{"formula": "Ge3Sn3N8", "sg": "C2", "case": "Al substituting for Ge (site 1 of 2), 8.33% Al", "xc": "PBEsol", "total spin moment per cell [Bohr magnetons]": 1, "largest local spin magnetic moment μ_spin [Bohr magnetons]": 0.152}
{"formula": "cubic RbNa3H4", "sg": "#221", "xc": "PBE", "remark": "doubtful: the cell and its end members may not have kept one structure", "mixing enthalpy with respect to Fm-3m NaH and Fm-3m RbH [meV per atom]": 96.43}
{"formula": "tetragonal Ga2Al2P3N", "sg": "#121", "xc": "PET-OMat-S (machine-learned potential)", "bulk elastic modulus [GPa]": 93}
{"formula": "orthorhombic CoNiIrSi6", "sg": "#44", "xc": "LDA", "calculated energy gap [eV]": 0.00}
{"formula": "PdPb2", "sg": "I4/mcm", "case": "(101) surface, 11.1 Å film", "xc": "LDA", "vacuum work function [eV]": 4.13}
{"formula": "rhombohedral Li4MgHg2Ge", "sg": "#160", "xc": "vdW-DF", "average DOS within approximately ±0.4 eV of the Fermi level [states/eV per atom]": 0.236}
{"formula": "WMo3N4", "sg": "P-6m2", "xc": "PBEsol", "elastic stiffness constant C33 [GPa]": 809.3, "elastic stiffness constant C44 [GPa]": 243.9}
{"formula": "MgZnO2", "sg": "P3m1", "xc": "HSE06", "calculated minimum direct energy gap [eV]": 3.503, "experimental value": "MgZnO2 (alloy, P63mc): band gap 4.5 eV (film)"}
{"formula": "cubic LiRuIn2", "sg": "#225", "case": "V(Ru)⁰ defect, periodic cell with 32 atoms", "xc": "r2SCAN+D3(BJ)", "average DOS within approximately ±0.4 eV of the Fermi level [states/eV per atom]": 0.407}
{"formula": "hexagonal NbMnSi", "sg": "#189", "case": "Ga(Si) defect (next to 6 Mn and 3 Nb), x_Ga = 11.1%", "xc": "PBEsol", "average DOS within approximately ±0.4 eV of the Fermi level [states/eV per atom]": 0.769, "spin polarization around the Fermi energy [%]": 13.62, "total spin moment per cell [Bohr magnetons]": 4.803, "largest local spin magnetic moment μ_spin [Bohr magnetons]": 1.067}
{"formula": "Sb4S3Te3", "case": "V(S)⁰ defect (3-fold site) in a sheet, periodic cell with 20 atoms", "xc": "PBE+D3(BJ)", "valence band maximum below the vacuum level [eV]": 4.85}
{"formula": "InGaN2", "sg": "Pm", "xc": "SevenNet-0 (machine-learned potential)", "formation enthalpy [eV/atom]": -0.17}
{"formula": "orthorhombic dimolybdenum carbide", "sg": "#60", "case": "(010) facet, 12.1 Å slab", "xc": "PET-OMat-S (machine-learned potential)", "γ_surf [J m-2]": 2.92}
{"formula": "monoclinic Bi2Sb2Se3TeS2", "sg": "#6", "xc": "r2SCAN+D3(BJ)", "remark": "doubtful: the gap is so narrow that the bands may be inverted", "direction-averaged hole mass m_h (harmonic mean) [m_0]": 0.193}
{"formula": "cubic strontium titanate", "sg": "#221", "xc": "PBEsol", "unit-cell edge length a [Å]": 3.892, "experimental value": "a = 3.905 Å (cubic perovskite, single crystal, XRD)"}
{"formula": "IrFe2Ni", "sg": "P4/mmm", "xc": "PBEsol", "unit-cell edge length a [Å]": 2.988, "c [Å]": 5.367, "density [g/cm^3]": 12.56, "mean NN distance [Å]": 2.474, "mean separation ⟨d⟩ between iridium and its 10 closest neighbors [Å]": 2.589}
{"formula": "trigonal InAl3N4", "sg": "#156", "case": "Ti(In) defect, substitution level 1/4", "xc": "PBEsol", "unit-cell edge length a [Å]": 3.189, "c [Å]": 10.47, "mean dopant-site bond length (CN = 4) [Å]": 1.938, "relative variation of the volume per atom [%]": -1.382}
{"formula": "orthorhombic GeSnO4", "sg": "#65", "case": "(010) facet, 13.1 Å slab", "xc": "PBE", "valence band maximum below the vacuum level [eV]": 7.40}
{"formula": "hexagonal titanium carbide", "sg": "#194", "case": "(10-10) facet, 12.4 Å slab", "xc": "LDA", "vacuum work function [eV]": 4.02, "experimental value": "TiC (Fm-3m): work function 3.35 eV (effective Richardson value, thermionic emission)"}
{"formula": "3C-silicon carbide", "case": "(110) facet, H-terminated 4.6 Å slab", "xc": "r²SCAN", "surface formation energy with respect to the bulk and H2 molecules [J m-2]": -0.066}
{"formula": "α-germanium selenide", "case": "two-dimensional (2D) nanosheet, 2L", "xc": "PBEsol", "electron affinity χ [eV]": 3.62, "experimental value": "GeSe (Pnma): electron affinity 4.27 eV (ionisation energy less the band gap)"}
{"formula": "diamond-cubic Ge", "sg": "Fd-3m", "case": "(110) surface, 10.0 Å film, hydrogen-capped", "xc": "PBE", "electron affinity χ [eV]": 3.79}
{"formula": "cubic Al4As3P", "sg": "#215", "xc": "PBEsol+D3", "calculated energy gap [eV]": 1.25}
{"formula": "tetragonal CuSn3O4", "sg": "#99", "case": "Sb(Sn) defect (site 1 of 3), substitution level 1/12", "xc": "rev-vdW-DF2", "unit-cell edge length a [Å]": 3.863, "c [Å]": 9.023, "mean dopant-site bond length (CN = 4) [Å]": 2.117, "relative variation of the volume per atom [%]": 1.085}